Computed values

Formula  Symmetry  System  Functional  Remark  Result  measured
Co$_2$NiCu$_2$  R-3m  -  SevenNet-0 (machine-learned potential)  -  modulus of rigidity (Hill average) 47.20 GPa; polycrystalline Young's modulus (Hill) 131.6 GPa; C11 314.3 GPa; C12 190.0 GPa; C13 139.2 GPa; C33 305.0 GPa  -
Ag$_2$UO$_4$  I4/mmm  -  r²SCAN  -  electron effective mass 0.50 m0  -
indium monotelluride  Fm-3m  -  LDA  -  mean atomic volume 28.1 Å^3/atom  volume 29.22 Å³/atom (diffraction)
Sb$_4$N$_6$Se  Pnnm  at 2 gigapascals  r²SCAN  -  mean atomic volume 15.3 Å^3/atom  -
CaTaNO2  Imma  -  SevenNet-0 (machine-learned potential)  -  modulus of rigidity (Hill average) 95.98 GPa; polycrystalline Young's modulus (Hill) 243.5 GPa; ν (Hill average) 0.268; polycrystalline longitudinal sound velocity 6.688 km s⁻¹; polycrystalline shear wave velocity 3.763 km s⁻¹; Θ$_D$ (elastic) 529.0 K  -
Sr$_2$PbH$_8$  C2/m  -  r²SCAN  -  mean atomic volume 15.3 Å^3/atom  -
ZrSe  P6$_3$/mmc  -  r²SCAN  -  C13 88.11 GPa; C33 249.3 GPa; C44 134.0 GPa; ν (Hill average) 0.255; polycrystalline longitudinal sound velocity 5.596 km s⁻¹; polycrystalline shear wave velocity 3.209 km s⁻¹  -
AgInSn$_5$  P4/mmm  -  r²SCAN  -  mean atomic volume 27.2 Å^3/atom  -
A15 Nb$_3$Ir  -  +2.4% equibiaxial strain in (111), other strain components zero  GGA-PBEsol  -  DOS near E$_F$ (about ±0.2 eV) 0.689 states/eV per atom; energy difference ΔE with respect to the unstrained lattice 29.47 meV/atom; direction-averaged in-plane stress σ$_{ip}$ (positive for tension) 11.38 GPa  -
LaCrO3  R-3c  +1.5% biaxial strain in the (10-10) plane  GGA-PBEsol  doubtful  electron effective mass 0.83 m0  -
Mn$_2$FeSi  F-43m  -  OFR2  doubtful  net magnetization 0.50 μB per atom  -
GaSb$_3$S$_3$Te$_3$  Pm  -  rev-vdW-DF2  -  formation energy from the elements -0.24 eV/atom  -
CdSn4Se5  I4/mmm  -  LDA  -  calculated E$_{gap}$ 0.00 eV  -
BaCoCu$_2$  R-3m  -  v2-sregTM  -  calculated E$_{gap}$ 0.00 eV  -
Fe12Mn3Ni  Pm-3m  -  SOGGA  -  net magnetization 1.82 μB per atom  -
CsPdBr$_3$  P6$_3$/mmc  -  r²SCAN  -  ρ 5.155 g/cm3; mean NN distance 2.883 angstrom; a-axis length 7.523 angstrom; c 6.297 angstrom; average nearest-neighbor distance at the 6-coordinate Pd site 2.663 angstrom  -
In2Sb2Se3Te3  P2/m  on the lattice of Bi2Sb2Se3Te3  r2SCAN+D3(BJ)  -  DOS near E$_F$ (about ±0.2 eV) 0.298 states/eV per atom  -
carbon dioxide  Pbcn  -  RPA@r2SCAN  -  relative energy E$_{rel}$ (reference: Cmce structure) 7.86 meV/atom  -
Na6FeS4  P63mc  -  r²SCAN  -  mean atomic volume 21.3 Å^3/atom  -
Cs5AuCl4  C2/m  -  WC  -  calculated direct band gap 3.832 eV  -
RuSe4  C2/m  -1.5% biaxial strain in the (001) plane  LDA  -  calculated E$_{gap}$ 0.00 eV  -
MgVF6  C2/m  +2% biaxial strain in the (100) plane, other dimensions held  HISS  -  calculated E$_{gap}$ 3.84 eV  -
MnNi$_6$Zn  P-6m2  uniaxial strain ∥ [1-100]: -1.2%  MACE-MPA-0 (machine-learned potential)  -  energy difference ΔE with respect to the unstrained lattice 0.931 meV/atom; uniaxial stress σ (positive in tension) -2.176 GPa  -
C$_{14}$H$_{18}$Br$_2$At$_2$N$_2$  P-1  -  r²SCAN  -  mean atomic volume 13.3 Å^3/atom  -